Computed values

At the evGW0 from r2SCAN level, Rb2ZrBr4Cl2 (I4/mmm) shows an E_g^dir (evGW₀) of 5.59 eV. According to evGW0 from r2SCAN, KP4N7 (Pnma) has an E_g^dir (evGW₀) of 6.55 eV. At the evGW0 from r2SCAN level, alpha-LiAlO2 (R-3m) shows an E_g^dir (evGW₀) of 10.55 eV. According to evGW0 from r2SCAN, hexagonal Na3P (P63/mmc) has an E_g^dir (evGW₀) of 1.78 eV. At the evGW0 from r2SCAN level, the barium platinum fluoride Ba3Pt3F16 (P-1) shows an E_g^dir (evGW₀) of 5.69 eV. At the evGW0 from PBE level, cubic perovskite caesium calcium fluoride shows an E_g^dir (evGW₀) of 11.75 eV. According to evGW0 from PBE, strontium silicofluoride (Fm-3m) has an E_g^dir (evGW₀) of 12.72 eV. At the evGW0 from r2SCAN level, Hf2ZrGeO8 (I-42m) shows an E_g^dir (evGW₀) of 6.83 eV. At the evGW0 from r2SCAN level, B3O4F (Pnma) shows an E_g^dir (evGW₀) of 11.15 eV. Experiment gives AlP (F-43m) a smallest direct gap of 3.6 eV (298 K). At the evGW0 from r2SCAN level, wurtzite aluminum monophosphide shows an E_g^dir (evGW₀) of 3.69 eV. According to evGW0 from PBE, SrAlSiH (P3m1) has an E_g^dir (evGW₀) of 1.74 eV. According to evGW0 from PBE, the Li-Zr-Pd-Tl compound LiZrPdTl (F-43m) has an E_g^dir (evGW₀) of 1.51 eV. According to evGW0 from PBE, BiIrSe (Pca21) has an E_g^dir (evGW₀) of 1.27 eV. According to evGW0 from r2SCAN, the strontium beryllium oxide SrBe3O4 (P-62c) has an E_g^dir (evGW₀) of 7.08 eV. At the evGW0 from PBE level, anhydrous cadmium sulfate (P6222) shows an E_g^dir (evGW₀) of 6.74 eV. When BiNbO4 (P-1) is measured, the optical gap is 3.36 eV (at an unstated temperature, by diffuse reflectance, on a polycrystal). According to evGW0 from PBE, BiNbO4 (I41/a) has an E_g^dir (evGW₀) of 4.57 eV.